Calculated properties

At the revPBE level, MnFeNi2Ge2 in P-3m1 (1 + 1 superlattice) shows a magnetic moment of 0.94 Bohr magnetons per atom.

At the LAK level, Fe2PdNi in P4/mmm shows a magnetic moment of 1.74 Bohr magnetons per atom.

According to DFT-PBEsol, MnNi3Al2Zn2 in P4/mmm, no. 123 (periodic 4/4 multilayer) has a magnetic moment of 0.29 Bohr magnetons per atom.

According to DFT-r2SCAN, Mn2Pt3Ni3 in Pmmm, no. 47 has a magnetic moment of 1.31 Bohr magnetons per atom.

At the DFT-r2SCAN level, CoNiSi2 in Pmm2, no. 25 shows a magnetic moment of 0.12 Bohr magnetons per atom.

According to rSCAN, Cu2MnSnSe2S2 in Fmm2, no. 42 (periodic 1/1 multilayer) has a magnetic moment of 0.62 Bohr magnetons per atom.

According to DFT (LDA), a sheet of VSSe (two layers, turned 180°, Se over V) has a magnetic moment of 0.00 Bohr magnetons per atom.

According to DFT-PBEsol, BaSrMnWO6 in R-3m, no. 166 (periodic 2/2 multilayer) has a magnetic moment of 0.44 Bohr magnetons per atom.

At the DFT-PBE level, FeCoNi in I4mm, no. 107 shows a magnetic moment of 1.64 Bohr magnetons per atom. When Fe0.3333Co0.3333Ni0.3333 (alloy, Fm-3m) is measured, the saturation moment per atom is 1.7 μB (5 K, SQUID magnetometry).

According to DFT-PBEsol, PdFe2 in I4/mmm, no. 139 has a magnetic moment of 1.97 Bohr magnetons per atom.

At the DFT-PBEsol level, Co3Ag in P63/mmc, no. 194 shows a magnetic moment of 1.32 Bohr magnetons per atom.

According to DFT (LDA), Mn2CuCoGe2 in P-6m2, no. 187 has a magnetic moment of 1.05 Bohr magnetons per atom.